First-principles data

Calculations on trigonal PtRb2C2 (space group P-3m1, trigonal) (in the Cs2PtC2 lattice) with LDA yield a calculated smallest direct gap of 0.991 eV.
Calculations on monoclinic HfTiO4 (hafnium titanate) (space group C2/m, monoclinic) (+1.6% biaxial strain parallel to (001)) with mBJ yield a calculated smallest direct gap of 4.017 eV.
Calculations on orthorhombic Ti2PbBaO6 (space group Pmm2, orthorhombic) (+1.5% biaxial strain parallel to (001)) with PBE yield a calculated smallest direct gap of 2.003 eV.
Calculations on t-zirconium dioxide with B3LYP yield a calculated smallest direct gap of 6.128 eV. Experiment gives ZrO2 (tetragonal, P42/nmc) a smallest direct gap of 5.87 eV (film, nanostructure, 5 nm layers in Al2O3 nanolaminate, Al2O3 absorption subtracted, optical transmission and reflection).
Calculations on tetragonal SrBaLi2Cl6 (space group P4/mmm, tetragonal) with PBE+D3 yield a calculated smallest direct gap of 4.647 eV.
Calculations on a two-dimensional structure of GaTe (gallium telluride) (+2% in-plane uniaxial strain perpendicular to the shortest lattice vector) with PW91 yield a calculated smallest direct gap of 1.830 eV.
With rVV10, we obtain for monoclinic BaSrTi2O6 (BST50) (space group Pm, monoclinic) (+2.4% biaxial strain parallel to (100)) a calculated smallest direct gap of 2.310 eV. Measurements on BaSrTi2O6 (alloy, Pm-3m) find a smallest direct gap of 3.96 eV (film, optical transmittance).
Calculations on Lu4AlNbO10 (space group Cc) (+4.5% biaxial strain in the (001) plane) with HSE03 yield a calculated smallest direct gap of 4.990 eV.
Calculations on Al3PAs2 (space group P3m1) (+1.5% biaxial strain in the (11-20) plane) with PBE yield a calculated smallest direct gap of 1.718 eV.
Calculations on a sheet of GeSe (on the lattice of GeTe) with HSEsol yield a calculated smallest direct gap of 1.525 eV.
Calculations on vacancy-ordered double perovskite Cs2PbCl6 (space group Fm-3m) (at 6 GPa) with HSE06 yield a calculated smallest direct gap of 1.946 eV.
Calculations on tetragonal SrBi2Ta2O9 (strontium bismuth tantalate) (space group I4/mmm, tetragonal) ((001) plane strained biaxially by -3%, remaining dimensions unchanged) with r²SCAN yield a calculated smallest direct gap of 2.963 eV. When unstrained SrBi2Ta2O9 (Cmc21) is measured, the band gap is 3.94 eV (photoconductivity).
Calculations on tetragonal Li4PH (space group I41/a, tetragonal) with HSE06@PBE yield a calculated smallest direct gap of 2.357 eV.
Calculations on rhombohedral Ge3Si11 (space group R3m, rhombohedral) (uniaxial [0001] strain of +0.5%) with PBEsol yield a calculated smallest direct gap of 0.991 eV.
Calculations on TlGeI3 (space group R3m) with GW (G0W0 from PBE) yield a calculated smallest direct gap of 1.446 eV.
Calculations on tetragonal Al2YLaO6 (space group I-42m, tetragonal) with PBE yield a calculated smallest direct gap of 3.627 eV.